Simulation summary

| Compound | Space group | System | Method | Remark | Result | experiment |
|---|---|---|---|---|---|---|
| (11-20)-oriented Ga3As2Sb surface | P3m1, no. 156 | t_film = 6.3 Å | AM05 | - | electron affinity 4.46 eV | - |
| SiSe2 | I-42d, no. 122 | - | PBE | - | mean atomic volume 27.4 Å^3/atom | SiSe2 (Ibam): volume = 28.25 Å³/atom (diffraction) |
| BaPSe3 | P21/c | (010) surface, 12.2 Å film | HSE06 | - | calculated band gap 0.00 eV | - |
| (010)-oriented NbWO4 surface | Cmmm, no. 65 | t_film = 3.5 Å | PBE | doubtful: it includes the strain energy of another functional's geometry | surface energy 1.25 J/m2 | - |
| Cu2ScPS2 | I4/mmm, no. 139 | - | PET-OMat-S (machine-learned potential) | - | mean atomic volume 18.5 Å^3/atom | - |
| KInTe2 | I4/mcm | (101) surface, 11.3 Å film | HSE06@PBE | - | calculated minimum direct energy gap 2.111 eV | - |
| ordered MgIn0.5Ga1.5O4 | R-3m, no. 166 | - | PBEsol | - | ΔH_f -2.16 eV/atom | - |
| GeBi2S2Te2 | R3m, no. 160 | freestanding sheet, number of layers: 1 | HSEsol | doubtful | VBM depth below vacuum 6.08 eV | - |
| Pt6FeMn | Fm-3m, no. 225 | - | PET-OMat-S (machine-learned potential) | not the ground state | modulus of rigidity (Hill average) 76.50 GPa; aggregate Young's modulus Y (VRH) 204.0 GPa; second-order elastic constant C11 271.8 GPa; second-order elastic constant C12 170.4 GPa; second-order elastic constant C44 100.8 GPa; maximum phonon frequency at Γ (simulation cell) 205.1 cm^-1 | - |
| (001)-oriented Sc4YN5 surface | I4/m, no. 87 | t_film = 9.1 Å | r2SCAN | - | VBM depth below vacuum 3.50 eV | - |
| Al2Ga2NAs3 | Pm, no. 6 | - | PET-MAD-S 1.6 (machine-learned potential) | - | mean atomic volume 19.6 Å^3/atom | - |
| Pt3NaB | P6/mmm, no. 191 | neutral Na vacancy (V_Na) (14-fold site), 30-atom supercell | PBE | - | density of states within about 0.4 eV of the Fermi energy 0.301 states/eV per atom | - |
| RuPdNiSi6 | I4mm | - | PBE | - | ΔH_f -0.31 eV/atom | - |
| MoNbSe4 | Cm, no. 8 | - | PBE+D3(BJ) | - | mean atomic volume 20.1 Å^3/atom | - |
| (010)-oriented ordered AlP0.5As0.25Sb0.25 surface | Cm, no. 8 | t_film = 6.1 Å | PBEsol | - | VBM depth below vacuum 5.30 eV | - |
| (11-20)-oriented ordered Ge0.5SiSn0.5C surface | P3m1, no. 156 | t_film = 5.2 Å | LDA | - | VBM depth below vacuum 4.71 eV | - |
| ordered AlAs0.75P0.25 | P-43m, no. 215 | - | PBE+U | - | calculated widest band gap in the vicinity of the Fermi level 1.384 eV; calculated energy of the lowest unoccupied state relative to the highest occupied state 1.384 eV | - |
| ordered AlAs0.5Sb0.5 | R3m, no. 160 | Sn-on-Sb substitution (Sn_Sb), 1 of 7 replaced | mBJ | - | calculated widest band gap in the vicinity of the Fermi level 0.842 eV; calculated energy of the lowest unoccupied state relative to the highest occupied state 0.000 eV | - |
| Co2PBr | P-6m2, no. 187 | Fe-on-Co substitution (Fe_Co), dopant: Fe, 25% | PBEsol | - | density of states within about 0.4 eV of the Fermi energy 0.748 states/eV per atom; spin polarization P close to the Fermi level -29.70 %; net spin magnetisation per cell 1.351 Bohr magnetons; highest spin moment of any atom 1.430 Bohr magnetons | - |
| Al3PAs2 | Imm2, no. 44 | - | HSE03 | - | calculated widest band gap in the vicinity of the Fermi level 1.947 eV; calculated energy of the lowest unoccupied state relative to the highest occupied state 1.947 eV | - |
| ordered MoTe0.25Se1.75 | - | freestanding sheet | r2SCAN | doubtful: the cell and its end members may not have kept one structure | alloy formation energy referenced to the corresponding MoSe2 and MoTe2 sheets 5.314 meV/atom | - |
| Hg4CdSeTe4 | R3m | (11-20) surface, 6.8 Å film | PBEsol | - | calculated minimum direct energy gap 0.820 eV | - |
| CuZr2Se4 | I41/amd, no. 141 | neutral Zr vacancy (V_Zr), 28-atom supercell | PBEsol | - | average outward displacement of the defect's nearest neighbors -0.029 Å; maximum change in position of a host atom 0.149 Å | - |
| (001)-oriented NiCo surface | Fd-3m, no. 227 | t_film = 5.2 Å | rev-vdW-DF2 | - | electron work function 5.10 eV | - |